| Crystal | Symmetry | Case | Theory | Remark | Result | observed |
|---|---|---|---|---|---|---|
| wurtzite CdS | P63mc | - | DFT (PBEsol) | - | volume 25 Å³ per atom | volume = 25.12 Å³/atom (diffraction) |
| 1T-SnSSe | - | two-dimensional (2D) nanosheet, N = 2 layers | HSE06@PBE | - | calculated band gap 1.4 eV | SnSSe (alloy, P-3m1): band gap = 1.59 eV (nanostructure, diffuse reflectance) |
| trigonal Ba3Ti2NbO9 | P-3m1, #164 | - | SevenNet-l3i5 (machine-learned potential) | - | bulk modulus 144 GPa | - |
| tetragonal ThRh2Si2 | I4/mmm, #139 | Al substitutional on Si, substitution level 1/10 | DFT (r2SCAN) | - | substitution energy 0.4 eV | - |
| K5AuAsP | P63mc | - | DFT (PBEsol) | - | mean electron mass 0.26 electron masses | - |
| Ge2SiN4 | P21/m | - | DFT (PBE) | - | shortest distance between two atoms 1.739 Å | - |
| monoclinic HfTaSe4 | P2/m, #10 | two-dimensional (2D) nanosheet, 1-layer slab | r2SCAN+D3(BJ)-ATM | - | calculated band gap 0.0 eV | - |
| Cr3Si | Pm-3n | Ga substituting for Si, 1 in 8 | DFT (PBEsol) | - | density of states within about 0.4 eV of the Fermi level 0.674 states/eV per atom | - |
| Si3Ge2Sn | P3m1 | (11-20) surface, 6.0 Å film, hydrogen-capped | hybrid DFT (HSE06) | - | electron affinity 3.1 eV | - |
| GeSiO4 | C2221 | - | PBE+D3(BJ) | - | calculated smallest direct gap 4.256 eV | - |
| wurtzite AlN | P63mc | (10-10) surface, 8.1 Å film | PBE+D3 | - | ionization potential 5.6 eV | AlN (P63mc): ionisation energy = 9.5 eV (air-exposed epitaxial film, unchanged after sputter and anneal, synchrotron ARUPS) |
| orthorhombic TiGeO4 | Pmn2_1, #31 | (100) facet, 5.8 Å slab | LDA+U | doubtful: it includes the strain energy of another functional's geometry | surface energy 2.0 J/m² | - |